Crystal, Space group, System, Functional, Remark, Result, experiment
Mo2IrCo, P4/mmm, -, BLYP, doubtful: it includes the strain energy of another functional's geometry, formation energy -0.09 eV per atom, -
CuScTe2, I-42d, -, SevenNet-0 (machine-learned potential), -, bulk modulus 47 GPa, -
L10 PtFe, -, +1.6% equibiaxial strain in (001), optB88-vdW, not the ground state, density of states within about 0.4 eV of the Fermi level 1.353 states/eV per atom; largest spin moment on one atom 2.926 μB, "PtFe (P4/mmm): ordered moment 2.8 μB (for Fe, by neutron diffraction, on a bulk sample)"
Hf5Mn4Cu, P4/mmm, -, DFT (LDA), -, lowest optical phonon at the zone centre (negative if imaginary) 33.53 cm⁻¹, -